the reaction SiBr2CH3* → CH3* + SiBr2* on Si-terminated Mo3Si(110) was studied in harmonic transition-state theory on rev-vdW-DF2 (remark: this method missed its lab check on barriers), where its log10 of the rate constant of the forward reaction in s⁻¹ at 200 °C equals -0.6, its log10 of the rate constant of the forward reaction in s⁻¹ at 300 °C equals 1.7, its log10 of the rate constant of the forward reaction in s⁻¹ at 400 °C equals 3.3 and its log10 of the reverse rate constant in s⁻¹ at 300 °C, per site at unit coverages equals 4.5.

Within r2SCAN+rVV10 on r2SCAN geometries, an extra La atom in amorphous SiOₓ with x = 1.5 (charge +1, Fermi level at mid-gap, mean over cells' lowest sites) (remark: not checked against measurements; the glass is a bond-switching model) is found to have an E_sol (ref. bulk La) of -0.87 eV and a solution energy relative to a free lanthanum atom of -5.09 eV.

One Cl2 molecule in compacted amorphous SiO2 (at one cell's bottleneck, in a ring of 9 Si and 9 O atoms, centred 1.83 Å from the nearest atom of the undisturbed glass, closest contact Cl to O 2.48 Å) was studied in r2SCAN+rVV10 (remark: the glass is a bond-switching model; for the intact gas, which may also react with the glass), where its hop distance over the barrier equals 2.7 angstrom, its maximum net displacement of a glass atom in the jump over the barrier equals 0.8 angstrom, its ETS − E(shallower site) for that single hop at coarser settings equals 0.43 eV and its energy barrier for that single jump from its lower-energy side at coarser settings equals 2.52 eV.

Trimethylaluminium adsorbed on a full inhibitor layer of bis(dimethylamino)dimethylsilane (bound by SiMe2(NMe2)2 + H* → SiC4H12N* + C2H7N; 1.8 per nm²) on a-Al2O3 (7.2 OH/nm²) (1.11 nm² cell) was studied in rev-vdW-DF2//r2SCAN+rVV10 (remark: not checked against measurements; one patch of a glass that a learned potential made; the slab has a lower form), where its molecular ΔE_ads (negative for binding) equals -1.48 eV.

Within r2SCAN+rVV10, a single Cu adatom on bare TaC(100) (remark: this method missed its lab check on metal adatoms) is found to have an Ead, free-atom reference (negative for exothermic adsorption) of -2.527 eV.

Within rev-vdW-DF2, V5Si3 (I4/mcm) is found to have a mean atomic volume of 12.9 Å³ per atom. Measurements on it find a volume of 13.21 Å³/atom (diffraction).

The reaction Zn* + 2 F* + 2 Hhfac(g) → Zn vacancy + Zn(hfac)2(g) + 2 HF(g) at a top Zn atom (originally bonded to 5 F) on ZnF2(110) (1.65 nm² cell) was studied in ωB97M-V//r2SCAN+rVV10 (remark: r2SCAN+rVV10 missed its lab check on which materials etch; a structure isn't fully relaxed), where its net reaction energy per atom removed equals 2.52 eV.

gaseous Fe(C2H4)(CO)3⁺ (quartet, cation of: tricarbonyl(ethylene)iron) was studied in r2SCAN-D4//ωB97X-D3(BJ) (remark: a ground state's spin is unsure), where its doublet–quartet electronic energy gap (ED − EQ) equals -0.33 eV.

Within optB88-vdW//rev-vdW-DF2, the reaction CoH(PF3)4(g) + AlI3(g) → CoAl(s) + 4 PF3(g) + 1/2 H2(g) + 3/2 I2(g) (remark: this method missed its lab check, putting depositions too far uphill) is found to have a ZPE-uncorrected reaction energy (electronic energies only) of 3.70 eV, a Gibbs reaction energy at 200 °C, all gases at 1 bar each of 0.62 eV, a Gibbs reaction energy at 300 °C, all gases at 1 bar each of 0.03 eV and a Gibbs reaction energy at 400 °C, all gases at 1 bar each of -0.54 eV.

a neutral Ca atom interacting with a neutral Tc atom in vacuum (lowest electronic state found, classical scattering by the repulsive part of the potential, Tc striking Ca at rest, by laboratory energy) was studied in scalar-relativistic r2SCAN (remark: not checked against measurements), where its −(1/N)(dE/dx)_n at E = 344 eV equals 545 eV Å², its −(1/N)(dE/dx)_n at E = 1033 eV equals 1020 eV Å², its −(1/N)(dE/dx)_n at E = 3443 eV equals 1860 eV Å² and its −(1/N)(dE/dx)_n at E = 10329 eV equals 2750 eV Å².

Within r2SCAN, Ca-doped wurtzite ZnO with Ca on 16.7% of cation sites (stress-free, one quasi-random Zn40Ca8O48 cell) (remark: not checked against measurements) is found to have a unit-cell dimension a of 3.327 angstrom and a c lattice parameter of 5.237 angstrom.

Within PBE0-D3(BJ), the gas-phase reaction LaCl3(PMe3) → LaCl3 + PMe3 is found to have a d_reactant(La-P), leaving ligand of 2.980 angstrom, a total Wiberg-Mayer bond order to the leaving ligand of 0.57, a relaxed stretching force constant of the bond being broken of 67 N/m, a QTAIM charge of the leaving ligand in the reactant of 0.16 e and a De to unrelaxed fragments of 142 kJ/mol.

Within RPBE, lithium niobate (No. 161) (LiNbO3-type structure, in shear on (0001) along [1-100], other stresses relaxed) (remark: the same calculation in r2SCAN missed its lab check) is found to have an ideal shear strength (ISS) taken as the first peak in true stress of 2.30 GPa.

vapor-phase ZrF2(NH2) splitting into neutral ZrF2 and NH2 fragments was studied in PBE0-D3(BJ)//ωB97X-D3(BJ) (remark: not checked against measurements; a ground state's spin is unsure), where its BDE(0 K) equals 4.51 eV.

Within r2SCAN+rVV10//rev-vdW-DF2, α-pentatantalum trisilicide is found to have a ΔHf(298 K), harmonic approximation of -0.679 eV atom⁻¹.

the reactant complex of the gas-phase reaction Ru(chd)(CO)2 + Si(OOH)(OSiH3)3 → RuH(OOSi(OSiH3)3)(chd)(CO)2 (singlet; second reactant: a molecular model of a hydroperoxide; surface modeled: silica; chd: 1,3-cyclohexadiene) was studied in PBE0-D3(BJ)//ωB97X-D3(BJ) (remark: not checked against measurements), where its H(298 K) − ΣH(free reactants, 298 K) equals -129.3 kJ/mol.

Within RPBE on r2SCAN+rVV10 geometries, one Sb atom on free-standing monolayer 1T-PtSe2 with one Pt vacancy (remark: not checked against measurements; a trap on the path costs more to leave; from below, a trap on the path costs more to leave; the highest hop lies on one face, not in the crossing) is found to have a ΔE‡ for downward passage through the sheet, relative to the landing site on the upper face of 0.63 eV and a through-layer migration barrier for an atom landing on the lower face, relative to its landing site of 2.06 eV.

Within PBEsol, a H interstitial (H(i)) in aluminum antimonide (charge -1) is found to have an on-site spring constant k_min of hydrogen in the most compliant direction of 1.6 eV/Å², a middle eigenvalue of the on-site force-constant matrix of H of 3.3 eV/Å² and an on-site spring constant k_max of hydrogen in the direction of greatest stiffness of 4.3 eV/Å².

Within PBEsol, polar orthorhombic (Pca21) Hf0.5Zr0.5O2 with Mg on 6.25% of the cation sites and compensating vacancies on 3.12% of the O sites (stress-free, one quasi-random Hf15Zr15Mg2O62 cell, uniform polarization reversal with oxygen crossing the cation planes, through Pbcm) (remark: not checked against measurements) is found to have a transition-state energy for polarization switching, relative to the initial polar state of 155.4 meV per formula unit, an energy difference between the reversed and initial states at fixed dopant positions of 17.3 meV per formula unit and a ferroelectric polarization Ps along c, half of the total reversal 2P_s of 68.9 μC/cm2.

Within PBEsol, a 2-atom In cluster on a free monolayer of MoS2, with one top S in 16 missing (lowest form found, unreacted with the surface) (remark: the same calculation in r2SCAN+rVV10 missed its lab check; the flat form isn't level) is found to have a cohesive energy per atom of the adsorbed cluster, including its bonding to the surface, vs. free atoms (positive = bound) of 2.44 eV.

Within r2SCAN+rVV10, the reaction Si-O + H2O → Si-OH + H-O of one molecule with one Si-O bond in amorphous-phase Zn2SiO4 (at one 1.65 Å bond picked as typical, with the attacked Si bonded to 4 O, and the leaving O to 1 Si and 2 Zn at angles of 117° and 134° to the bond) (remark: not checked against measurements; a learned potential made the glass; other bonds change too; the search is unsure in glasses with a metal) is found to have an energy of the pre-reaction complex relative to the gas-phase molecule and the bare glass of -0.67 eV.

A Bi atom occupying a Ga lattice site (Bi(Ga)) in GaAl7N8 (No. 8) (an ordered alloy, in the growth that favours it most, with chemical potentials relative to the elements of 0 eV for Bi and -0.27 eV for Ga) was studied in r2SCAN with HSE06 band edges (remark: an unsure finite-size correction; not checked against measurements), where its defect formation energy at the valence band maximum (q = +2) equals 1.12 eV.

Within HSE06+rVV10 on r2SCAN+rVV10 geometries, single Al atom on freestanding 1H-MoS2 monolayer with an S divacancy formed by removing the top and bottom S atoms of one column (remark: the same calculation in r2SCAN+rVV10 missed its lab check) is found to have an adsorption energy at the most stable site, relative to the isolated atom (positive = bound) of 2.92 eV, an energy at the penetration transition state, referenced to the free atom of -0.56 eV, a most favourable site energy, adatom on the perfect sheet taken as zero of -1.24 eV and a transition-state energy of through-layer migration, adatom on the pristine layer as reference of 1.12 eV.

Within r2SCAN+rVV10 on rescaled PBEsol geometries, the open [1-100] step on the (0001) surface of ruthenium (No. 194) (unreconstructed, one layer high, from the vicinal (11-26) surface with terraces 4.0 Å wide, mean of two alternating steps) (remark: this method missed its lab check; run without spin, though a magnetic state lies lower) is found to have a step energy per repeat unit along the edge of 1264 meV and an E_step per unit length of 270.2 meV/Å.